First-principles data

Sr2ScTaO6 (R-3, no. 148); SevenNet-0+D3(BJ) (machine-learned potential); formation enthalpy -3.34 eV atom⁻¹
Rb2HfCl2I4 (C2/m, no. 12), [100] axis strained by +1%, remaining dimensions unchanged; HSE06; calculated band-gap energy 3.37 eV
Ta2O5 (Pmmn, no. 59), -3% isotropic strain within the (001) plane; r²SCAN; calculated direct band gap 4.017 eV [observed: unstrained Ta2O5 (Amm2): band gap = 4.0 eV (powder, diffuse reflectance)]
LaPt4Ag (F-43m, no. 216); HSE06; density of states N(E) averaged over approximately E_F ± 0.2 eV 0.565 states/eV per atom
GeClBr (C2/m, no. 12); r²SCAN; calculated band-gap energy 2.77 eV
Ta2V3W (R-3m); HSE12s; average volume per atom 15.3 A^3/atom
TiCoGe (P-62m, no. 189), -1.2% strain applied along the [11-20] axis; LDA; density of states N(E) averaged over approximately E_F ± 0.2 eV 0.883 states/eV per atom; maximum spin magnetic moment on a single atom 0.003 μ_B
LaAlB2O6 (R-3); r²SCAN; hole effective mass (harmonic mean over directions) 2.477 m0
RbKMg2P2 (P4mm); PBEsol+D3(BJ); formation enthalpy -0.70 eV atom⁻¹
MoGaSb (I4mm, no. 107); r²SCAN; density of states N(E) averaged over approximately E_F ± 0.2 eV 0.127 states/eV per atom; unscreened plasma energy averaged over polarisation directions 1.542 eV; intraband plasma energy for polarisation parallel to the basal plane 1.448 eV; c-axis unscreened plasma energy 1.715 eV; direction-averaged resistivity scaling figure of merit (ρ_0λ) 84.20 10⁻¹⁶ Ω m²; product of resistivity and electron mean free path in the ab plane 93.32 10⁻¹⁶ Ω m²
Li3NbS3Te (R3m, no. 160), +2% (0001) biaxial strain, out-of-plane dimension fixed; r²SCAN; average nearest-neighbor distance 2.398 angstrom; shortest center-to-vertex distance in the Te coordination polyhedron 2.618 angstrom; longest Te–neighbour distance in the first coordination sphere 2.952 angstrom
IrNi2InB (P4/mmm, no. 123); HSE06; calculated band-gap energy 0.00 eV